Simulation summary

Formula  Symmetry  System  Method  Remark  Result  lab value
rhombohedral Hf2ZrTiO8  R3m  -  hybrid DFT (HSE06)  -  theoretical band gap 3.53 eV  -
rhombohedral SnSi4  R3m  +2.4% biaxial strain in the (0001) plane  DFT (PBEsol)  -  strain energy E_s 12.85 meV/atom; average in-plane stress (tensile positive) 3.741 GPa  -
rhombohedral potassium metaarsenite  R-3m  -  RPBE  -  theoretical minimum direct band gap 1.569 eV  -
tetragonal PbSrSn2O6  P4/mmm  -  PBE0@PBE  -  theoretical minimum direct band gap 4.840 eV  -
hcp ruthenium metal  -  +1.5% biaxial strain in the (0001) plane  PET-MAD-S 1.6 (machine-learned potential)  -  wavenumber of the lowest-lying optical phonon at the Brillouin zone centre (negative if imaginary) 187.5 cm^-1  -
orthorhombic RbTa2O5  Cmmm  -  SevenNet-0 (machine-learned potential)  -  cell volume per atom 13.1 A^3/atom  -
quaternary Heusler RuFeCoSi  -  -  DFT (PBEsol)  -  E_f -0.36 eV per atom  -
cubic MgLiSn  F-43m  -  DFT (PBE)  -  single-crystal elastic constant C44 14.44 GPa; Voigt-Reuss-Hill Poisson ratio ν_VRH 0.330; v_L (polycrystal) 3.691 km/s; isotropic aggregate V_S 1.859 km/s; Debye temperature from elastic constants 220.6 K  -
Mo3CB2  Amm2  on the lattice of Ta3CB2  optB88-vdW  -  average DOS within approximately ±0.4 eV of the Fermi level 0.548 states/eV per atom  -
hexagonal ScFeGe  P-62m  +1% biaxial strain in the (10-10) plane, other dimensions held  PET-OMat-S (machine-learned potential)  -  strain energy E_s 2.253 meV/atom; average in-plane stress (tensile positive) 2.264 GPa  -
monoclinic AuTeI  P21/c  +1.5% biaxial strain in the (010) plane  PBE+D3(BJ)  -  largest Te–ligand distance in the first coordination shell 2.704 Å; (010) out-of-plane strain -1.675 %  -
trigonal MgCdZnO3  P3m1  +2% biaxial strain in the (11-20) plane  DFT (PBEsol)  -  lattice parameter a 3.133 Å; cell length c 7.858 Å; mass density 6.334 g/cm³; mean nearest-neighbour distance 2.168 Å; min. O–1NN distance 2.125 Å; largest O–ligand distance in the first coordination shell 2.354 Å  -
GeSi4  C2/m  -  PET-OMat-S (machine-learned potential)  -  bulk modulus B_0 81 GPa  -
hexagonal Ti4InAlC2  P-6m2  -  DFT (PBE)  -  cell volume per atom 14.6 A^3/atom  -
rhombohedral TiCuAl2  R3m  -  DFT (PBE)  -  mass density 4.470 g/cm³; mean nearest-neighbour distance 2.698 Å; lattice parameter a 2.815 Å; cell length c 26.85 Å; mean distance between the titanium site and the 12 closest atoms 2.806 Å  -
rhombohedral Ge2TeSe  R3m  -3% biaxial strain in the (0001) plane  DFT (PBEsol)  -  lattice parameter a 3.925 Å; cell length c 41.91 Å; mass density 6.270 g/cm³; mean nearest-neighbour distance 2.710 Å; min. Ge–1NN distance 2.642 Å; largest Ge–ligand distance in the first coordination shell 3.095 Å  -
Ni3Ag3Sb2  P4mm  -  MACE-MPA-0 (machine-learned potential)  -  bulk modulus B_0 96 GPa  -
NbMoO4  -  atomically thin sheet, +2.4% biaxial strain in its plane  DFT (PBE)  -  average DOS within approximately ±0.2 eV of the Fermi level 0.313 states/eV per atom; strain energy E_s 24.71 meV/atom; average in-plane stress (tensile positive) 6.404 N/m  -
cubic AuIn  Fm-3m  -  PBE+D3  -  cell volume per atom 22.5 A^3/atom  -
rhombohedral Al8P7Sb  R3m  -  DFT (r2SCAN)  doubtful: it includes the strain energy of another functional's geometry  E_f -0.64 eV per atom  -
tetragonal Ba2AuAlCl8  P4mm  -  PBE+D3(BJ)  -  average DOS within approximately ±0.4 eV of the Fermi level 0.098 states/eV per atom  -
1T-tin(IV) selenide  -  +1.5% biaxial strain in the (0001) plane  PBEsol0  -  theoretical minimum direct band gap 1.594 eV  unstrained SnSe2 (P-3m1): smallest direct gap 1.62 eV (optical measurement)
monoclinic HfSSe  P2/m  -1% uniaxial strain along [001]  PBE+D3(BJ)  -  lattice parameter a 5.966 Å; cell length b 3.665 Å; cell length c 6.257 Å; mass density 7.032 g/cm³; mean nearest-neighbour distance 2.573 Å; min. S–1NN distance 2.530 Å  -
tetragonal NaYSn2O6  P4/mmm  -  HSE06@PBE  -  theoretical minimum direct band gap 4.057 eV  -
tetragonal Na2VF6  P42/mnm  -  DFT (r2SCAN)  -  magnetization M 0.11 μB/atom  -
trigonal In8Te3Se3S2  P3m1  -2.4% uniaxial strain along [1-100]  PBE+D3(BJ)  -  lattice parameter a 4.043 Å; cell length c 33.91 Å; mass density 5.459 g/cm³; mean nearest-neighbour distance 2.690 Å; min. S–1NN distance 2.570 Å; largest S–ligand distance in the first coordination shell 2.592 Å  -
alpha-titanium nitride bromide  -  -4.5% uniaxial strain along [001], other dimensions held  MACE-MPA-0+D3(BJ) (machine-learned potential)  -  strain energy E_s 6.689 meV/atom; uniaxial stress (tension positive) -3.168 GPa  -
orthorhombic calcium carbonate  Ama2  -  DFT (PBE)  -  wavenumber of the lowest-lying optical phonon at the Brillouin zone centre (negative if imaginary) 93.81 cm^-1; mean electronic dielectric constant ε_∞ 2.722; direction-averaged n(0) 1.650  CaCO3 (R-3c): electronic permittivity 2.63 (in the basal plane, infrared reflectance); CaCO3 (calcite): refractive index 1.658 (at 589 nm, one index of a birefringent crystal)
SrCaHf2O6  Fm-3m  -  DFT (PBEsol)  -  cell volume per atom 13.7 A^3/atom  -
Ga2AlSbAs2  Cm  +1% biaxial strain in the (001) plane  DFT (PBEsol)  -  cell volume per atom 25.1 A^3/atom  -
orthorhombic Au2TaNbS6  Pmc21  -  DFT-LDA  -  theoretical minimum direct band gap 0.168 eV  -
rhombohedral BiRuO3  R3c  -1.5% uniaxial strain along [0001]  WC  -  average DOS within approximately ±0.2 eV of the Fermi level 0.670 states/eV per atom  -